First-principles data

With GGA-PBE, we obtain for trigonal ordered Pb₂CSn₀.₅Ge₀.₅ (P3m1, #156) (2/2 SL) a mean atomic volume of 25.7 Å3/atom.

Calculations on trigonal CdGeN₂ (P3m1, #156) with PET-MAD-S 1.6 (machine-learned potential) yield a mean atomic volume of 13.6 Å3/atom.

Calculations on orthorhombic VTa (Cmmm, #65) (3/3 SL) with GGA-PBE yield a density of states within about 0.4 eV of the Fermi energy of 1.344 states/eV per atom, a free-carrier plasma energy averaged over all directions of 6.189 eV and a mean ρ0 × λ over crystal directions of 5.869 10⁻¹⁶ Ω m².

With LDA, we obtain for trigonal ordered Mo₀.₅W₀.₅S₀.₅Se₁.₅ (P3m1, #156) (1/1 SL) a reciprocal of the direction-averaged inverse hole effective mass of 0.854 m₀.

With GGA-PBEsol, we obtain for CsLuScCAs (P4mm) (2 + 2 superlattice) a mean atomic volume of 30.2 Å3/atom.

Calculations on a sheet of WS2 (two layers, parallel, S over S) with revPBE yield an electron affinity χ of 3.72 eV.

Calculations on Co2AuZn (C2/m) with PET-OMat-S (machine-learned potential) yield an isotropic shear modulus μ (Hill approximation) of 43.47 GPa and an aggregate Young's modulus Y (VRH) of 118.5 GPa.

Calculations on rhombohedral Mo₂As₂O (R3̄m, #166) with r²SCAN yield a density of states within about 0.4 eV of the Fermi energy of 0.669 states/eV per atom.

With GGA-PBEsol, we obtain for tetragonal FeSrO₂ (P4/mmm, #123) a density of states within about 0.4 eV of the Fermi energy of 0.470 states/eV per atom, a spin polarization near the Fermi level of -60.43 % and a largest on-site spin moment of 2.718 μ_B. Experiment gives it an ordered moment of 3.6 μB (for Fe, 10 K, neutron powder diffraction).

Calculations on fcc Ni with rSCAN yield a magnetic moment of 0.72 μB/atom. Measurements on it find a saturation moment per atom of 0.62 μB (experimental value quoted from the CRC Handbook).

With revPBE+D3(BJ), we obtain for a 2D slab of ordered AlSe₀.₅S₀.₅ (bilayer, parallel stacking, Se over Al) (remark: doubtful) an ionization potential of 5.81 eV.

Calculations on ErSc (P-6m2) with r²SCAN+D3(BJ)-ATM yield a magnetic moment of 1.98 μB/atom.